Calculated properties

r2SCAN gives rhombohedral Br6MoV in R-3, No. 148 a magnetic moment per atom of 0.6 μB/atom.
HSE06 predicts that orthorhombic Al3Ga3Mn2 in C222, No. 21 ((001) biaxial strain, ε = -1.2%) has a magnetic moment per atom of 0.9 μB/atom.
PBEsol predicts that cubic CoIn2 in Fm-3m, No. 225 (constrained to the PdIn2 lattice) has a magnetic moment per atom of 0.0 μB/atom.
PBEsol gives AuNiF6 in R-3 a magnetic moment per atom of 0.1 μB/atom.
BLYP predicts that cubic Co2FeGa in Fm-3m, No. 225 (pressurized to 6 GPa) has a magnetic moment per atom of 1.2 μB/atom. In the lab, Co2FeGa (Fm-3m) at ambient pressure shows a saturation moment per atom of 1.292 μB.
optPBE-vdW predicts that monoclinic AuCe2CuO2S2 in P21/m, No. 11 has a magnetic moment per atom of 0.1 μB/atom.
HSE06 gives Gd2Pd6In in P-3m1 (+1.5% uniaxial strain along [0001]) a magnetic moment per atom of 1.6 μB/atom.
PBEsol predicts that tetragonal EuGe2NiSn in I4mm, No. 107 has a magnetic moment per atom of 1.4 μB/atom.
r2SCAN predicts that monoclinic MnSe3V in P21/m, No. 11 has a magnetic moment per atom of 0.0 μB/atom.
WC gives cubic Mn3Sn in Fm-3m, No. 225 (remark: not the ground state; doubtful) a magnetic moment per atom of 0.3 μB/atom.
EV93 gives monoclinic CaSi4U in Cm, No. 8 (remark: not the ground state) a magnetic moment per atom of 0.4 μB/atom.
HSE12s gives Sr3MnFeO7 in Cmcm (remark: not the ground state) a magnetic moment per atom of 0.6 μB/atom.
AM05 gives tetragonal Co2NiPdPt2 in P4mm, No. 99 ((001) biaxial strain, ε = -0.75%) a magnetic moment per atom of 0.9 μB/atom.
r²SCAN+rVV10 gives orthorhombic Cl2CrF in Immm, No. 71 ((001) biaxial strain, ε = -1%) a magnetic moment per atom of 0.8 μB/atom.
HSE12s predicts that La2Co17 in R-3m has a magnetic moment per atom of 1.7 μB/atom.
r2SCAN gives tetragonal Co6HfSn in P4/mmm, No. 123 a magnetic moment per atom of 1.0 μB/atom.